Simulation summary

formula, space group, case, experiment, method, remark, result
orthorhombic FeZn3C4, Immm, under 4 GPa, -, PBE, -, density of states within about 0.2 eV of the Fermi level 0.305 states/eV per atom
trigonal Co2NBr, P3m1, -, -, PBE, doubtful, density of states within about 0.2 eV of the Fermi level 0.866 states/eV per atom; mean Fermi velocity 1.769 10⁵ m/s; spin polarisation near the Fermi level -8.07 %; largest spin moment on one atom 1.653 μB
trigonal SnSi2CGe2, P3m1, under 4 GPa, -, LDA, -, density of states within about 0.2 eV of the Fermi level 0.314 states/eV per atom
orthorhombic FePtNi2, Pmmm, -, -, PBEsol, -, density of states within about 0.2 eV of the Fermi level 1.047 states/eV per atom; mean Fermi velocity 2.723 10⁵ m/s; spin polarisation near the Fermi level -51.44 %; largest spin moment on one atom 2.793 μB
trigonal Ge7C, P3m1, -, -, revPBE, doubtful, density of states within about 0.2 eV of the Fermi level 0.073 states/eV per atom
tetragonal TaCo2Al, P4/mmm, -, -, PBE, -, density of states within about 0.2 eV of the Fermi level 0.740 states/eV per atom; mean Fermi velocity 3.621 10⁵ m/s; shear modulus (Hill average) 90.22 GPa; Young's modulus (Hill average) 235.3 GPa; elastic constant C11 303.5 GPa; elastic constant C12 148.1 GPa
VMn2Hf, Fm-3m, -, -, PBEsol, -, density of states within about 0.2 eV of the Fermi level 0.737 states/eV per atom; mean Fermi velocity 3.684 10⁵ m/s; spin polarisation near the Fermi level -19.42 %; shear modulus (Hill average) 75.62 GPa; Young's modulus (Hill average) 201.5 GPa; elastic constant C11 381.2 GPa
hexagonal CdSiSe2, P-6m2, constrained to the CdSiS2 lattice, -, PBE, -, density of states within about 0.2 eV of the Fermi level 0.315 states/eV per atom
hexagonal MoIr, P-6m2, -, -, LDA, -, density of states within about 0.2 eV of the Fermi level 0.760 states/eV per atom; mean Fermi velocity 5.904 10⁵ m/s
rutile NbO2, P42/mnm, at 2 GPa, -, SCAN, -, density of states within about 0.2 eV of the Fermi level 0.441 states/eV per atom
C1b NiMnSb, -, -, "ordered moment = 3.85 μB (for Mn, XMCD sum rules)", LDA, -, density of states within about 0.2 eV of the Fermi level 0.295 states/eV per atom; mean Fermi velocity 6.936 10⁵ m/s; spin polarisation near the Fermi level 57.66 %; largest spin moment on one atom 3.392 μB
monoclinic Pt3NiSi4, Pm, -, -, LAK, -, density of states within about 0.2 eV of the Fermi level 0.262 states/eV per atom
monoclinic AsB3, Cm, -, -, optB88-vdW, -, density of states within about 0.2 eV of the Fermi level 0.281 states/eV per atom; mean Fermi velocity 5.288 10⁵ m/s
BaGa2Al2, Imm2, -, -, PBE, -, density of states within about 0.2 eV of the Fermi level 0.245 states/eV per atom
tetragonal HfNb2N3, I4/mmm, uniaxial strain ε = +2% along [001], -, rSCAN, -, density of states within about 0.2 eV of the Fermi level 0.332 states/eV per atom
cubic tellurium, Pm-3m, initial space group C2/m, -, LDA (VWN), -, density of states within about 0.2 eV of the Fermi level 0.601 states/eV per atom; mean Fermi velocity 15.37 10⁵ m/s